In experiments on unstrained GaAs (zincblende, F-43m), the band gap is 1.4 eV. HSE06@PBE gives wurtzite GaAs [P63mc] (+4.5% shear deformation between [11-20] and [1-100]) a theoretical minimum direct band gap of 1.041 eV.

r2SCAN gives Nb1 O6 Sc1 Sn2 [P4/mmm] a theoretical minimum direct band gap of 1.442 eV.

GW (G₀W₀@LDA) gives 2H-WTe2 a theoretical minimum direct band gap of 1.368 eV.

PBE gives a sheet of W2MoTe2SSe3 (-0.75% biaxial strain in its plane) a theoretical minimum direct band gap of 1.429 eV.

Experimentally, SiC (3C, F-43m) has a smallest direct gap of 6.0 eV (298 K). r2SCAN gives 2H-SiC [P63mc] (wurtzite input cell) a theoretical minimum direct band gap of 4.477 eV.

HSE06@PBE gives Al3 As2 Sb1 [Imm2] (-1% uniaxial strain parallel to [010]) a theoretical minimum direct band gap of 1.685 eV.

In experiments on Lu2Si2O7 (C2/m), the optical gap is 7.15 eV (10 K, exciton peak in synchrotron VUV luminescence excitation). optB88-vdW predicts that beta-Lu2Si2O7 has a theoretical minimum direct band gap of 4.778 eV.

HSE06@PBE gives O5 Sn1 W1 [Pm] a theoretical minimum direct band gap of 2.646 eV.

HSE06 predicts that a 2D form of S2 W1 has a theoretical minimum direct band gap of 2.584 eV.

GW (G₀W₀@PBEsol) predicts that LiH [Fm-3m] (+1% uniaxial strain along [111]) has a theoretical minimum direct band gap of 4.732 eV.

PBE predicts that F6 Rb2 Ti1 [P-3m1] has a theoretical minimum direct band gap of 5.003 eV.

In the lab, Si3N4 (P31c) shows an optical gap of 5.6 eV (powder, diffuse reflectance edge). HSE06@PBE predicts that α-Si3N4 has a theoretical minimum direct band gap of 6.236 eV.

HSE06@PBE predicts that a 2D form of Ge1 Se1 (biaxial strain ε∥ = +1%) has a theoretical minimum direct band gap of 1.345 eV.

Measurements on unstrained O5 Ta2 (Amm2) find a band gap of 4.0 eV (powder, diffuse reflectance). LDA predicts that O5 Ta2 [Cmmm] (uniaxially strained by -2.4% along [001], zero transverse strain) has a theoretical minimum direct band gap of 2.500 eV.

HSE06@PBE gives C2 In1 Nb1 [P63mc] a theoretical minimum direct band gap of 2.124 eV.

HSE06@PBE predicts that ordered GaTe0.25Se0.75 [P3m1] has a theoretical minimum direct band gap of 1.101 eV.

HSE06@PBE gives In3 Ru1 [P42/mnm] a theoretical minimum direct band gap of 1.117 eV.

r²SCAN0 predicts that In1 O6 Sc1 Y2 [R3] has a theoretical minimum direct band gap of 6.506 eV.

In the lab, TiS3 (P21/m) shows a band gap of 1.3 eV. GW (G₀W₀@PBE) predicts that TiS3 [P21/m] has a theoretical minimum direct band gap of 0.984 eV.

r²SCAN+D3(BJ) gives B4 N3 P1 [P-43m] a theoretical minimum direct band gap of 2.110 eV.

HSE06@PBE gives cubic perovskite CsCdF3 [Pm-3m] (+2.4% uniaxial strain parallel to [001]) a theoretical minimum direct band gap of 6.516 eV.

LDA gives ordered GaSe0.5S0.5 [P3m1] (+2% uniaxial strain parallel to [1-100]) a theoretical minimum direct band gap of 0.726 eV.

PBEsol gives O5 S1 Ti1 [Pnma] (+2% uniaxial strain parallel to [010]) a theoretical minimum direct band gap of 2.202 eV.

PBE gives ordered Ge0.25Si0.75 [P-6m2] a theoretical minimum direct band gap of 0.736 eV.